Computed values

At the PET-OMat-S (machine-learned potential) level, tetragonal TaTiAl2 (I4/mmm, No. 139) shows an atomic volume of 16 Å3/atom. According to HSE06, an isolated sheet of platinum(IV) selenide (PtSe2) (uniaxial strain of +1.2% in the sheet plane, transverse to the shortest primitive vector) has an IP of 6.2 eV. At the PBE+D3(BJ) level, tetragonal bismuth(III) oxychloride (P4/nmm, No. 129) (uniaxial strain ∥ [001]: -2%) shows a static relative permittivity of 40. At the PET-OMat-S (machine-learned potential) level, tetragonal RuNiCu3 (I4mm, No. 107) shows a shear modulus (VRH average) of 59.82 GPa, a Hill-averaged Young's modulus of 161.5 GPa, a second-order elastic constant C11 of 263.5 GPa, a second-order elastic constant C12 of 136.6 GPa, a second-order elastic constant C13 of 154.1 GPa and a second-order elastic constant C33 of 209.0 GPa. According to GGA-PBEsol, trigonal TiMoC (P3m1, No. 156) (uniaxial strain ∥ [0001]: +1%) has an atomic volume of 12 Å3/atom. In the lab, In3As2P (alloy, F-43m) shows a band gap of 0.7 eV (0 K, transmission edge and photoluminescence). At the TPSS level, trigonal In3As2P (P3m1, No. 156) (remark: doubtful: the gap is so narrow that the bands may be crossed or inverted) shows a calculated Eg (direct) of 0.056 eV. According to MACE-MPA-0 (machine-learned potential), monoclinic ordered In0.5Al1.5O3 (Cm, No. 8) (biaxially strained by +0.8% in the (010) plane) has an atomic volume of 11 Å3/atom. At the GGA-PBEsol level, hexagonal Ta3Al3C5 (P63/mmc, No. 194) (at 20 GPa) shows a unit cell dimension a of 3.173 Å, a lattice constant c of 25.88 Å, a crystallographic density Dx of 10.06 g cm⁻³, an average nearest-neighbor distance of 2.037 Å, a shortest bond length from C to its first coordination sphere of 1.832 Å and a first-shell C bond distance (max.) of 2.204 Å. According to GGA-PBE, orthorhombic W2SO9 (Cmmm, No. 65) (at 6 GPa) has a first-shell O bond distance (max.) of 1.907 Å and a volume change of -3.160 %. At the SevenNet-l3i5 (machine-learned potential) level, monoclinic ordered Hf0.5Zr0.5N (C2/m, No. 12) shows an atomic volume of 12 Å3/atom. At the LDA level, monoclinic PbZn3Se2Te2 (Pm, No. 6) shows an atomic volume of 27 Å3/atom. At the GGA-PBEsol level, cubic LiCuBi (F-43m, No. 216) shows a formation enthalpy of 0.0 eV per atom. At the PBE+D3(BJ) level, an isolated sheet of AsScS3 shows an average nearest-neighbor distance of 2.388 Å, a vertical distance between the top and bottom atoms of 6.378 Å, a unit cell dimension a of 3.545 Å, a unit-cell edge length b of 13.61 Å and an average distance from the As site to its 3 nearest neighbors of 2.397 Å. According to GW (G0W0 from PBEsol), GaAlAs2 (P3m1) has a calculated energy band gap of 1.5 eV. At the PBE0 level, cubic caesium lead chloride (CsPbCl3) (Pm-3m, No. 221) (lattice fixed to that of CsHgCl3) shows a calculated Eg (direct) of 2.494 eV. According to GGA-PBE, monoclinic Ti3V3C2N4 (C2/m, No. 12) has a density of states within about 0.4 eV of the Fermi energy of 0.518 states/eV per atom.